Simulation summary

According to PBEsol, ordered ScZr0.5Ti0.5Au4 [I4/mmm, no. 139] has a formation energy of -0.72 eV per atom.

At the r2SCAN level, CoSnCl2F4 [P-1, no. 2] (remark: doubtful: it relaxed to a cell whose proportions differ from the given one's by over 8%) shows a formation energy of -2.00 eV per atom.

At the HSE06 level, ZrAlB4 [Pmmm, no. 47] (1:1 superlattice) shows a bulk modulus of 230 GPa.

At the vdW-DF3-opt1 level, rock-salt CdSe (0.5 GPa) shows a volume of 22.6 Å³ per atom. Experiment gives CdSe (P63mc) at ambient pressure a volume of 28.05 Å³/atom (diffraction).

At the PBEsol+DMFT level, B20 NiSi [P213] shows a largest lasting moment of a d shell in the paramagnet of 0.025 μB, a largest instantaneous moment of a d shell of 0.963 μB and a mass enhancement of the quasiparticles of 1.116.

At the r2SCAN level, Ga5P3As2 [Cm] shows a lowest optical phonon at the zone centre (negative if imaginary) of 77.21 cm⁻¹.

At the AM05 level, W2RuNi [Pmm2, no. 25] (+2% [001] uniaxial strain, lateral dimensions fixed) shows a mean Fermi velocity of 3.424 10⁵ m/s, an energy relative to the unstrained cell of 7.585 meV/atom and a uniaxial stress, positive in tension of 8.881 GPa.

According to rMS-RPBEl, HfNbC2 [P-6m2] has a density of states within about 0.2 eV of the Fermi level of 0.266 states/eV per atom and a mean Fermi velocity of 6.204 10⁵ m/s.

According to PET-OMat-S (machine-learned potential), ordered Cd2Ta0.5Nb0.5N3 [C2, no. 5] (remark: without LO-TO splitting) has a highest zone-center phonon of 745 cm⁻¹.

According to r2SCAN, GeSi2 [Imma, no. 74] (+0.5% axial strain in the [010] direction) has a lattice constant a of 3.896 Å, a lattice constant b of 11.75 Å, a lattice constant c of 5.500 Å, a density of 3.398 g/cm³, a mean distance to the nearest neighbour of 2.374 Å and a shortest distance from Ge to its first shell of neighbours of 2.406 Å.

According to revTPSS, Au3NbSeS2Te [Cm] has a hole mass (harmonic mean over directions) of 0.440 m_e.

According to PET-OMAD-S (machine-learned potential), Ta2Hf5 [I4/mmm] has an elastic constant C44 of 41.01 GPa, a Poisson's ratio (Hill average) of 0.369, a longitudinal speed of sound in a polycrystal of 3.070 km/s, a transverse speed of sound in a polycrystal of 1.398 km/s and an elastic Debye temperature of 171.5 K.